Computed values

Experimentally, TiHg (P4/mmm) has a volume of 18.29 Å³/atom (diffraction). According to PBEsol, TiHg [P4/nmm] has an average volume per atom of 18.1 A^3/atom.

At the LDA level, Fe3SnCd2 [P4/mmm] (remark: doubtful: it relaxed to a cell whose proportions differ from the given one's by over 8%) shows a density of states within about 0.2 eV of the Fermi energy of 1.295 states/eV per atom, a spin polarization near EF of -56.75 %, a stiffness matrix element C11 of 119.4 GPa, a stiffness matrix element C12 of 116.3 GPa, a stiffness matrix element C13 of 117.7 GPa and a stiffness matrix element C33 of 109.3 GPa.

According to PBEsol, Ti3NbCu2 [P4/mmm] ((100)-plane biaxial strain: +1.2%) has an average volume per atom of 14.9 A^3/atom.

According to PBEsol, ordered Mg0.4Cd0.6S0.8Se0.2 [I-4m2] (remark: without LO-TO splitting) has a highest optical phonon frequency at Γ of 358 cm-1.

In experiments on unstrained VC0.5 (alloy, orthorhombic, Pbcn), the band gap is 0 eV (a metal, no gap). According to HSE06, CV2 [P-3m1] ((11-20)-plane biaxial strain: +1%) has a calculated band gap Eg of 0.00 eV.

According to r²SCAN, Tl2NbBr2I4 [I4/mmm] (on the lattice of Cs2NbBr2I4) has a mean NN distance of 2.997 Å and an average Tl-site bond length (12 nearest neighbors) of 4.053 Å.

At the RPA@r²SCAN level, SnAu [R-3m] (remark: doubtful: it includes the strain energy of another functional's geometry) shows a structural energy difference relative to the P63/mmc form of 46.75 meV/atom.

At the v2-sregTM level, SrVF6 [R-3m] shows a magnetic moment of 0.12 μB/atom.

Experiment gives SF6 (C2/m) at ambient pressure a volume of 12.64 Å³/atom (diffraction). According to LDA, body-centered cubic SF6 (under 4 GPa pressure) (remark: doubtful: the pseudopotential, basis or grid may have caused an error) has an average volume per atom of 11.0 A^3/atom.

At the PET-MAD-S 1.6 (machine-learned potential) level, ordered PbHgS1.5Te0.5 [Amm2] (remark: without LO-TO splitting) shows a highest optical phonon frequency at Γ of 255 cm-1.

According to HSE06, VRh2 [I4/mmm] (fixed CrRh2 cell) has a stiffness matrix element C13 of 243.9 GPa, a stiffness matrix element C33 of 487.4 GPa, a stiffness matrix element C44 of 151.8 GPa, a Poisson's ratio (Voigt–Reuss–Hill average) of 0.344, a polycrystalline longitudinal sound velocity of 6.558 km s⁻¹ and a vt (polycrystal) of 3.201 km s⁻¹.

At the r²SCAN level, KRuBi2O6 [R3] ((0001)-plane biaxial strain: -2.4%) shows a density of states within about 0.2 eV of the Fermi energy of 0.285 states/eV per atom, a spin polarization near EF of -46.29 % and a max. atomic spin moment ms of 1.799 μB.